rock-salt LiBr in Fm-3m
functional: PBE+D3(BJ)
theoretical band-gap energy: 5.24 eV
experiment: band gap 7.6 eV (rock salt, mostly low-temperature values)

elpasolite Cs2NaYCl6
functional: LDA
theoretical band-gap energy: 4.91 eV

MgGeO3 in R-3c
functional: PBEsol+D3(BJ)
theoretical band-gap energy: 2.25 eV
experiment: MgGeO3 (Pbca): optical gap 5.68 eV (polycrystal, 295 K, diffuse reflectance)

W3Nb2 in R-3m, in the W3Mo2 lattice
functional: optB86b-vdW
theoretical band-gap energy: 0.00 eV